Calculated properties

Task: estimate the r2SCAN result for tetragonal Zn8Ni4Li in I4/mmm.
Answer: volume per atom 13.4 Å^3/atom

Q: What does PBEsol give for hexagonal SnAgCa in P-6m2?
A: The volume per atom is 23.6 Å^3/atom.

Task: estimate the r2SCAN result for orthorhombic Y3Te4 in Pbam.
Answer: volume per atom 34.2 Å^3/atom

Task: estimate the PBEsol result for Zr5Sn3 in P63/mcm.
Answer: volume per atom 22.1 Å^3/atom

Task: estimate the r2SCAN result for orthorhombic SnTl3Zr12 in Pmmm.
Answer: volume per atom 22.5 Å^3/atom

Task: estimate the r2SCAN+rVV10 result for table salt (NaCl).
Answer: volume per atom 21.4 Å^3/atom
Experimentally, it has a volume of 22.19 Å³/atom (diffraction).

Q: What does r2SCAN+rVV10 give for monoclinic ZnCd2Hg2Te5 in C2?
A: The volume per atom is 33.3 Å^3/atom.

Task: estimate the r2SCANh result for rhombohedral Li7SbO6 in R3.
Answer: volume per atom 9.1 Å^3/atom
Measurements on it find a volume of 9.05 Å³/atom (diffraction).

Q: What does r2SCAN give for orthorhombic lithium magnesium germanate (Li2MgGeO4) in Pmn21?
A: The volume per atom is 10.7 Å^3/atom.

Q: What does r2SCAN give for tetragonal Hf4YN4 in I4/m?
A: The volume per atom is 13.5 Å^3/atom.

Task: estimate the r2SCAN result for rhombohedral Nb2Ta2C3 in R-3m.
Answer: volume per atom 12.4 Å^3/atom

Task: estimate the r2SCAN result for cubic PbSc3C in Pm-3m.
Answer: volume per atom 18.8 Å^3/atom

Task: estimate the r2SCAN result for ScZr7 in P-6m2.
Answer: volume per atom 23.6 Å^3/atom

Q: What does r2SCAN+rVV10 give for Ta2O2(Se2O5)(SeO3)2 in Pc?
A: The volume per atom is 13.9 Å^3/atom.

Task: estimate the HSE06 result for CdZn3Te4 in P-43m.
Answer: volume per atom 30.6 Å^3/atom

Q: What does r2SCAN give for MnRh in Pm-3m?
A: The volume per atom is 14.0 Å^3/atom.
In the lab, it shows a volume of 14.10 Å³/atom (diffraction).